r2SCAN meta-GGA gives Ca$_{2}$PdNiZn intermetallic (Imm2, #44) (at 5 GPa) (remark: without LO-TO splitting) a highest optical phonon frequency at Γ of 237 cm⁻¹. PET-MAD-S 1.6 (machine-learned potential) gives the scandium aluminum nitride ScAlN$_{2}$ (P4/mmm, #123) (remark: without LO-TO splitting) a highest optical phonon frequency at Γ of 651 cm⁻¹. DFT (PBEsol) gives Sr$_{5}$BaSi$_{2}$O$_{10}$ (Fmm2, #42) (-3.6% (001) biaxial strain, out-of-plane dimension fixed) (remark: without LO-TO splitting) a highest optical phonon frequency at Γ of 956 cm⁻¹. optB86b-vdW predicts that GeTe (P3m1, #156) (remark: without LO-TO splitting) has a highest optical phonon frequency at Γ of 194 cm⁻¹. Measurements on GeTe (rhombohedral, R3m) find a highest zone-centre phonon of 123 cm⁻¹ (A1 mode, Raman). r2SCAN meta-GGA gives Sr2Mn2OTe2F2 (I4/mmm) (-1% uniaxial strain along [110]) (remark: without LO-TO splitting) a highest optical phonon frequency at Γ of 362 cm⁻¹. HSE06 hybrid DFT predicts that GaB3As3Bi (P3m1) (remark: without LO-TO splitting) has a highest optical phonon frequency at Γ of 673 cm⁻¹. r2SCAN meta-GGA predicts that the magnesium mercury telluride MgHg$_{3}$Te$_{4}$ (I$\bar{4}$2m, #121) (remark: without LO-TO splitting) has a highest optical phonon frequency at Γ of 245 cm⁻¹. r2SCAN meta-GGA predicts that MgSO4 (Cmcm) (at 2.5 GPa) (remark: without LO-TO splitting) has a highest optical phonon frequency at Γ of 1255 cm⁻¹. As measured, MgSO4 (Pnma) at ambient pressure has a highest zone-centre phonon of 1256 cm⁻¹ (powder, Raman spectroscopy).